Simulation summary

DFT-PBEsol gives tetragonal LaC2 an average volume per atom of 16.5 Å3/atom. In experiments on LaC2 (I4/mmm), the volume is 16.95 Å³/atom (diffraction). BLYP predicts that alpha-TeO2 (P41212) has an average volume per atom of 17.3 Å3/atom. Experiment gives it a volume of 14.70 Å³/atom (diffraction). DFT-HSE06 predicts that K2O2 (Cmce) has an average volume per atom of 19.1 Å3/atom. As measured, it has a volume of 19.10 Å³/atom (diffraction). AM05 predicts that spinel LiTi2O4 (Fd-3m) has an average volume per atom of 10.4 Å3/atom. In experiments on it, the volume is 10.55 Å³/atom (diffraction). DFT-r2SCAN predicts that YAu2 (I4/mmm) has an average volume per atom of 20.9 Å3/atom. DFT-PBEsol gives alpha-K2Hg3Sn2S8 an average volume per atom of 27.3 Å3/atom. In the lab, K2Hg3Sn2S8 (Aea2) shows a volume of 27.20 Å³/atom (293 K, diffraction). DFT-PBEsol gives Ni2TiIn (Fm-3m) an average volume per atom of 13.8 Å3/atom. PBE+D3 predicts that BaNd2ZnO5 (I4/mcm) has an average volume per atom of 14.7 Å3/atom. In experiments on BaNd2ZnO5 (I4/mcm), the volume is 14.72 Å³/atom (diffraction).